Calculated properties

compound & symmetry & experimental value & method & remark & result \\
\hline
V$_{3}$Cr$_{2}$W$_{7}$ & Immm & - & BEEF-vdW & - & calculated electronic band gap 0.00 eV \\
LaAu$_{4}$Sn & P6/mmm & - & r2SCAN & - & N(E) within ~0.2 eV of E$_{F}$ 0.466 states/eV per atom \\
Ba$_{2}$AlTaO$_{6}$ & P4/mmm & - & HISS & doubtful & hole effective mass (harmonic mean over directions) 1.426 m_e \\
Sn$_{2}$GePb$_{7}$ & R3m & - & PBEsol & - & volume 37.9 Å³/atom \\
Be2MgHgSe4 & I-4 & - & PET-OMat-S (machine-learned potential) & - & lowest ω$_{opt}$(Γ) (< 0 if imaginary) 59.50 cm^-1 \\
YAu$_{2}$ & I4/mmm & formation enthalpy = -253.8 kJ/mol (high-temperature direct synthesis calorimetry) & PBEsol & - & formation energy from the elements -0.87 eV/atom \\
CuPd & P$\bar{6}$m2 & - & LDA & - & N(E) within ~0.2 eV of E$_{F}$ 0.463 states/eV per atom; avg. Fermi velocity v$_{F}$ 6.371 10⁵ m/s \\
MoAl & Fd-3m & - & MS2 & - & N(E) within ~0.2 eV of E$_{F}$ 0.277 states/eV per atom \\